Computed values

When Mn5Si3 (P63/mcm) is measured, the ordered moment is 2.3 μB (for Mn, the largest of the sites' moments). r2SCAN meta-GGA predicts that hexagonal Mn5Si3 (space group P63/mcm) has a largest atomic moment of 3.25 μB, a magnetisation of 1.62 T, a size of the spin polarisation at Fermi level of 8 % and a lead of parallel spins over the best other order of 88.5 meV per magnetic atom. Experimentally, CuGaS2 (I-42d) has a density of 4.35 g/cm³ (gallite, calculated from X-ray cell). r2SCAN meta-GGA gives chalcopyrite copper gallium disulfide (space group I-42d) a density of 4.41 g/cm³, an energy above competing phases of -68 meV/atom and a cohesive energy of 3.87 eV/atom. r2SCAN+rVV10 gives vacancy-ordered double perovskite cesium hexachlorohafnate a shear modulus of 8 GPa and a Young's modulus of 21 GPa. r2SCAN meta-GGA gives BeIn2S4 (space group I-42m) a computed least direct gap's slope with the logarithm of the volume of -2.83 eV. r2SCAN+rVV10 predicts that vacancy-ordered double perovskite Rb2ZrCl6 (space group Fm-3m) has a shear modulus of 10 GPa and a Young's modulus of 24 GPa. r2SCAN+rVV10 gives AgGa2Te3I (space group Cm) a density of 5.53 g/cm³, an energy above competing phases of 22 meV/atom and a cohesive energy of 2.96 eV/atom. an optimally tuned hybrid with spin-orbit coupling predicts that Rb2TiBr6 (space group Fm-3m) has a computed band gap of 3.88 eV. r2SCAN meta-GGA gives BeGa2Se4 (space group I-42m) a volume of 22.5 Å³ per atom. r2SCAN meta-GGA gives Mg2VN3 (space group Cmc2_1) a magnetic moment of 0.00 μB per atom. r2SCAN meta-GGA gives Mg2PN3 (space group Cmc2_1) a static dielectric constant of 9.3. r2SCAN+rVV10 gives Ba2BiCl (space group R-3m) a bulk modulus of 22 GPa. r2SCAN meta-GGA predicts that BeGa2S4 (space group I-42m) has a volume of 19.3 Å³ per atom. r2SCAN meta-GGA gives BaAg2Ge2 (space group I4/mmm) a formation energy of -0.36 eV per atom. r2SCAN+rVV10 predicts that Ca2BiBr (space group R-3m) has a density of 4.76 g/cm³, an energy above competing phases of 85 meV/atom and a cohesive energy of 3.59 eV/atom. r2SCAN meta-GGA gives NiAs-type RhBi a bulk modulus of 128 GPa. r2SCAN+rVV10 predicts that Sr2SbBr (space group R-3m) has a bulk modulus of 26 GPa. HSE06 hybrid DFT gives Ba2SbBr (space group R-3m) a computed least direct gap of 1.57 eV. r2SCAN meta-GGA gives SrCu2Sn2 (space group I4/mmm) a volume of 22.5 Å³ per atom. r2SCAN+rVV10 predicts that Sr2BiCl (space group R-3m) has a shear modulus of 14 GPa and a Young's modulus of 35 GPa. GW (G0W0 from r2SCAN) gives AgIn2S3I (space group Cm) (start: r²SCAN) a computed band gap of 1.94 eV. r2SCAN meta-GGA predicts that LaMnSi2 (space group Cmcm) has a shear modulus of 62 GPa and a Young's modulus of 150 GPa. HSE06 hybrid DFT gives AgGa2S3I (space group Cm) a computed band gap of 2.15 eV. r2SCAN meta-GGA gives chalcopyrite copper aluminum sulfide a magnetic moment of 0.00 μB per atom. r2SCAN meta-GGA predicts that chalcopyrite silver aluminium sulfide has a magnetic moment of 0.00 μB per atom. r2SCAN+rVV10 predicts that Sr2PBr (space group R-3m) has a shear modulus of 22.3 GPa and a Young's modulus of 55 GPa. Experiment gives Ba2PCl (R-3m) a density of 4.01 g/cm³ (anti-α-NaFeO2 type). r2SCAN+rVV10 gives Ba2PCl (space group R-3m) a density of 4.07 g/cm³ and a cohesive energy of 4.32 eV/atom. r2SCAN+rVV10 predicts that Ca2AsBr (space group R-3m) has a volume of 27.8 Å³ per atom. r2SCAN meta-GGA gives BaCu2Ge2 (space group I4/mmm) a volume of 20.1 Å³ per atom. Measurements on MgIn2S4 (Fd-3m) find a volume of 21.80 Å³/atom (diffraction). r2SCAN meta-GGA predicts that magnesium indium sulfide (space group I-42m) has a volume of 25.4 Å³ per atom. HSE06 hybrid DFT gives Ca2BiI (space group R-3m) a computed least direct gap of 1.69 eV. r2SCAN+rVV10 gives Ca2BiCl (space group R-3m) a shear modulus of 13 GPa and a Young's modulus of 33 GPa. r2SCAN+rVV10 predicts that K2PtCl6-type rubidium hafnium chloride has a magnetic moment of 0.00 μB per atom.